First-principles data

1. tetragonal Mg2 Ru5 Sn3 [P4/mmm, No. 123]: DFT (r2SCAN) average volume per atom 15.9 Å³/atom
2. Li2Ni3F12 [P-1], element: Li: DFT (r2SCAN) energy above the convex hull with all lithium removed 22 meV atom⁻¹
3. monoclinic Ca1 Na2 O4 Ti1 [P2<sub>1</sub>/m, No. 11]: r2SCAN+U average volume per atom 16.3 Å³/atom
4. triclinic Ge4 Os1 P4 [P1, No. 1], compare: mixture: DFT (PBE) PBE-optimized volume 18.61 Å³/atom, formation energy (DFT-PBE) -0.182 eV/atom
5. rhombohedral Ni3 Pb1 S2 Tl1 [R-3m, No. 166]: r2SCAN+rVV10 (remark: the magnetic order is undecided) largest atomic magnetic moment 0.18 μ_B, μ_0M_s 0.06 T, spin polarization ratio at the Fermi energy (absolute value) 8 %, min(E<sub>non</sub>-FM) − E<sub>FM</sub> 2 meV per magnetic atom
6. LiHgAs [P63mc]: DFT (r2SCAN) E<sub>f</sub> -0.35 eV/atom
7. tetragonal Mn1 O1 P1 Y1 [P4/nmm, No. 129], double counting: following, kelvin: 600: PBEsol+DMFT at 600 K share of the density of states projected onto magnetic ions at the poorer edge of that gap 46 %
8. rhombohedral I2 K1 Tl1 [R-3m, No. 166]: hybrid DFT (HSE06) calculated lowest direct bandgap 3.80 eV
9. orthorhombic Cu1 O1 Ti3 [Cmcm, No. 63]: DFT (r2SCAN) E<sub>f</sub> -1.25 eV/atom
10. orthorhombic I6 Mg1 Rb1 Rh1 [Imma, No. 74]: r2SCAN+rVV10 density ρ 4.39 g cm⁻³, energy above the lowest-energy combination of other phases 169 meV atom⁻¹, atomization energy per atom 2.70 eV/atom
11. orthorhombic B3 C1 Nb3 [Cmcm, No. 63]: DFT (r2SCAN) magnetic moment per atom 0.00 μ_B/atom
12. cubic La1 Pb1 Pd6 [Fm-3m, No. 225]: DFT (r2SCAN) average volume per atom 17.6 Å³/atom
13. rhombohedral F6 Na2 Rb1 Sc1 [R3c, No. 161]: hybrid DFT (HSE06) calculated lowest direct bandgap 8.71 eV
14. rhombohedral Fe5 Li1 O8 [R3m, No. 160], pH: 7: a Pourbaix diagram (r2SCAN+U, with tabulated energies of ions and oxides) ΔG<sub>pbx</sub> (pH 7, 1.23 V) 0.07 eV/atom, atomic fraction lost to dissolution or gas evolution at pH 7 and 1.23 V (excluding O and H) 17 %, V(O-containing solid products)/V(parent) at pH 7, E = 1.23 V 0.9
15. RbLaMg4As4 [C2/c]: DFT (r2SCAN) calculated electronic band gap 1.56 eV
16. monoclinic Fe1 Li3 Ni2 O6 [C2/m, No. 12]: DFT (r2SCAN) (remark: the magnetic order is undecided) magnetic moment per atom 0.00 μ_B/atom